Computed values

PBEsol run on Mo2Ni9Ti [R3m, rhombohedral] finished: unit-cell edge length a = 5.016 Å, lattice constant c = 18.87 Å, D_calc = 9.305 g cm⁻³, mean nearest-neighbour distance = 2.487 Å, minimum first-shell coordination distance d_min of Ni = 2.454 Å, first-shell Ni bond distance (max.) = 2.633 Å
PBE run on Ge3VY [Cmmm, orthorhombic] finished: unit-cell edge length a = 4.020 Å, lattice parameter b = 24.01 Å, lattice constant c = 4.113 Å
PBE run on monoclinic NaOH [P21/m], +1.6% uniaxial strain along [001] finished: unit-cell edge length a = 3.434 Å, lattice parameter b = 3.419 Å, lattice constant c = 6.062 Å, D_calc = 1.950 g cm⁻³, mean nearest-neighbour distance = 1.427 Å, minimum first-shell coordination distance d_min of O = 0.973 Å; vs lab value: unstrained NaOH (Cmcm): density 2.03 g/cm³
PBE run on CNa4O6Zr [C2, monoclinic], (010) plane strained biaxially by -1.5% finished: unit-cell edge length a = 10.97 Å, lattice parameter b = 6.128 Å, lattice constant c = 6.210 Å, D_calc = 2.768 g cm⁻³, mean nearest-neighbour distance = 1.826 Å, minimum first-shell coordination distance d_min of Na = 2.212 Å
PBE run on MgO4Zn3 [Amm2, orthorhombic], uniaxial strain ∥ [001]: +0.75% finished: unit-cell edge length a = 3.285 Å, lattice parameter b = 7.917 Å, lattice constant c = 7.963 Å, D_calc = 4.561 g cm⁻³, mean nearest-neighbour distance = 1.972 Å, minimum first-shell coordination distance d_min of O = 1.965 Å
r2SCAN run on AlGaP2 [P-4m2, tetragonal], under 4.5 GPa pressure finished: unit-cell edge length a = 3.808 Å, lattice constant c = 5.380 Å, D_calc = 3.377 g cm⁻³, mean nearest-neighbour distance = 2.331 Å, minimum first-shell coordination distance d_min of P = 2.331 Å, first-shell P bond distance (max.) = 2.331 Å
PBEsol run on Cd2SeTe [R3m], -1.2% biaxial strain in the (0001) plane finished: unit-cell edge length a = 4.397 Å, lattice constant c = 22.03 Å, D_calc = 5.827 g cm⁻³, mean nearest-neighbour distance = 2.671 Å, minimum first-shell coordination distance d_min of Cd = 2.628 Å, first-shell Cd bond distance (max.) = 2.805 Å
PBEsol run on 4H-SiC [P63mc], at 9 GPa finished: unit-cell edge length a = 3.039 Å, lattice constant c = 9.948 Å, D_calc = 3.346 g cm⁻³, mean nearest-neighbour distance = 1.861 Å, minimum first-shell coordination distance d_min of Si = 1.860 Å, first-shell Si bond distance (max.) = 1.870 Å; vs lab value: SiC (4H, P63mc) at ambient pressure: a = 3.08 Å (may contain about 1 at% Al, X-ray diffraction); SiC (mixed 4H and 6H, P63mc) at ambient pressure: density 3.21 g/cm³ (ceramic, sintered with 1.5 wt% C added, about 0.6 wt% O in powder)
PBEsol run on CoMnNi3Pt3 [P-4m2, tetragonal] finished: unit-cell edge length a = 3.680 Å, lattice constant c = 7.433 Å, D_calc = 14.44 g cm⁻³, mean nearest-neighbour distance = 2.553 Å
PBEsol run on CaCo2O5Sr [Pmmm, orthorhombic] finished: unit-cell edge length a = 3.582 Å, lattice parameter b = 5.367 Å, lattice constant c = 5.393 Å, D_calc = 5.215 g cm⁻³, mean nearest-neighbour distance = 1.983 Å
PBE+D3(BJ) run on Cl2Cu2P2Sn [Fmm2, orthorhombic] finished: unit-cell edge length a = 6.112 Å, lattice parameter b = 7.871 Å, lattice constant c = 11.98 Å, D_calc = 4.364 g cm⁻³, mean nearest-neighbour distance = 2.333 Å, minimum first-shell coordination distance d_min of P = 2.128 Å
PBEsol run on MnP-type PdGe [Pnma], +1% biaxial strain in the (010) plane finished: unit-cell edge length a = 5.766 Å, lattice parameter b = 3.520 Å, lattice constant c = 6.261 Å, D_calc = 9.360 g cm⁻³, mean nearest-neighbour distance = 2.490 Å, minimum first-shell coordination distance d_min of Pd = 2.490 Å; vs lab value: PdGe (Pnma): a = 5.782, b = 3.481, c = 6.259 Å (diffraction, on the paper's own axes)
rev-vdW-DF2 run on O6PbSn5 [P4mm, tetragonal], (001) plane strained biaxially by +1.5% finished: unit-cell edge length a = 3.929 Å, lattice constant c = 14.51 Å, D_calc = 6.650 g cm⁻³, mean nearest-neighbour distance = 2.264 Å, minimum first-shell coordination distance d_min of Sn = 2.250 Å, first-shell Sn bond distance (max.) = 2.283 Å
PBE run on BiBrCd2 [R-3m, rhombohedral], under 2 GPa pressure finished: unit-cell edge length a = 4.306 Å, lattice constant c = 21.54 Å, D_calc = 7.399 g cm⁻³, mean nearest-neighbour distance = 3.035 Å, average distance from the Cd site to its 6 nearest neighbors = 3.068 Å
PBEsol run on MgO2Zn [Pmc2_1, orthorhombic], uniaxial strain ∥ [100]: +1% finished: unit-cell edge length a = 3.303 Å, lattice parameter b = 5.585 Å, lattice constant c = 5.142 Å, D_calc = 4.261 g cm⁻³, mean nearest-neighbour distance = 1.970 Å, minimum first-shell coordination distance d_min of O = 1.966 Å
PBE run on NbP2V [Imm2, orthorhombic], (001) plane strained biaxially by -3% finished: unit-cell edge length a = 3.147 Å, lattice parameter b = 3.188 Å, lattice constant c = 11.40 Å, D_calc = 5.974 g cm⁻³, mean nearest-neighbour distance = 2.418 Å, minimum first-shell coordination distance d_min of V = 2.390 Å
PBE run on FHY [F-43m, cubic] finished: unit-cell edge length a = 5.409 Å, D_calc = 4.572 g cm⁻³, mean nearest-neighbour distance = 2.342 Å, minimum first-shell coordination distance d_min of F = 2.342 Å, first-shell F bond distance (max.) = 2.342 Å
PBEsol run on PdPtRu2Si8 [R3m, rhombohedral], under 6 GPa pressure finished: unit-cell edge length a = 3.841 Å, lattice constant c = 41.67 Å, D_calc = 6.816 g cm⁻³, mean nearest-neighbour distance = 2.402 Å, average distance from the Pt site to its 8 nearest neighbors = 2.468 Å
PBE+U run on CoNa6O8Si2 [P-1, triclinic] finished: unit-cell edge length a = 5.744 Å, lattice parameter b = 6.016 Å, lattice constant c = 7.112 Å
r2SCAN run on hcp Re [P6_3/mmc, hexagonal], under 5 GPa pressure finished: unit-cell edge length a = 2.745 Å, lattice constant c = 4.451 Å, D_calc = 21.29 g cm⁻³, mean nearest-neighbour distance = 2.732 Å, minimum first-shell coordination distance d_min of Re = 2.732 Å, first-shell Re bond distance (max.) = 2.745 Å; vs lab value: Re (hcp, P63/mmc) at ambient pressure: a = 2.761, c = 4.458 Å (X-ray diffraction); Re (hexagonal, P63/mmc) at ambient pressure: density 21.04 g/cm³ (293 K)
PBE+U run on VMn4CdO8 [C2] finished: unit-cell edge length a = 20.14 Å, lattice parameter b = 6.355 Å, lattice constant c = 5.543 Å, conventional unit-cell parameter β = 99.30 degrees
PBE run on B2 CuZr finished: unit-cell edge length a = 3.269 Å, D_calc = 7.359 g cm⁻³, mean nearest-neighbour distance = 2.831 Å; vs lab value: a = 3.262 Å (CsCl type); CuZr (amorphous, metallic glass): density 7.33 g/cm³
PBEsol run on Cr2FeNRu [P4/mmm, tetragonal], (110) plane strained biaxially by +1% finished: unit-cell edge length a = 3.773 Å, lattice constant c = 3.696 Å, D_calc = 8.679 g cm⁻³, mean nearest-neighbour distance = 2.022 Å, minimum first-shell coordination distance d_min of N = 1.848 Å, first-shell N bond distance (max.) = 1.886 Å
PBE+D3(BJ) run on O2SnZn [P4mm, tetragonal] finished: unit-cell edge length a = 3.888 Å, lattice constant c = 4.438 Å, D_calc = 5.349 g cm⁻³, mean nearest-neighbour distance = 2.075 Å